DFT-PBE run on PbSnSi₂Ge₄ in #82, biaxial ε∥ = +1%, (001) plane finished: cell volume per atom = 26.5 Å³ per atom
DFT-PBEsol run on Al₂ScGaN₄ in #166 finished: cell volume per atom = 9.3 Å³ per atom
GFN1-xTB (tight binding) run on TiMo₃S₅Se₃ in #156 (remark: doubtful: it relaxed to a cell whose proportions differ from the given one's by over 8%) finished: cell volume per atom = 18.5 Å³ per atom
DFT (LDA) run on InMg₄Y in #216 finished: cell volume per atom = 23.3 Å³ per atom
DFT-PBEsol run on Nb3W2Mo2 in Fmm2, +1.5% biaxial strain in the (001) plane finished: cell volume per atom = 16.5 Å³ per atom
DFT (LDA) run on TaGe in #216 finished: cell volume per atom = 23.4 Å³ per atom
DFT-PBEsol run on Al₃GaO₆ in #146, under uniaxial strain of +2% in the [0001] direction finished: cell volume per atom = 9.0 Å³ per atom
PET-OMat-S+D3(BJ) (machine-learned potential) run on Ga₄TeSe₃ in #156, external pressure of 1 GPa finished: cell volume per atom = 25.0 Å³ per atom
bond-order (force field) run on Cd₈Se₃Te₅ in #6, under uniaxial strain of -3.6% in the [010] direction finished: cell volume per atom = 31.0 Å³ per atom
DFT-PBE run on stannite-type FeCu₂GeS₄, under uniaxial strain of -0.8% in the [001] direction (remark: not the ground state) finished: cell volume per atom = 18.7 Å³ per atom [observed: unstrained FeCu2GeS4 (I-42m): volume 18.63 Å³/atom (diffraction)]
DFT-PBEsol run on HgCd₂S₃ in #44, biaxial ε∥ = -0.75%, (001) plane finished: cell volume per atom = 24.8 Å³ per atom
PBEsol+D3(BJ) run on Al2AsSb in R3m, -1% biaxial strain in the (11-20) plane finished: cell volume per atom = 25.3 Å³ per atom
DFT-r2SCAN run on AlScIn₂O₄ in #164 finished: cell volume per atom = 13.0 Å³ per atom
DFT-PBE run on PbCa₃ in #221, under uniaxial strain of -0.8% in the [001] direction finished: cell volume per atom = 32.6 Å³ per atom
DFT-PBE run on TiPtSi2 in Pmn21 finished: cell volume per atom = 14.6 Å³ per atom
DFT-r2SCAN run on GaAlCuSe₄ in #82 finished: cell volume per atom = 23.4 Å³ per atom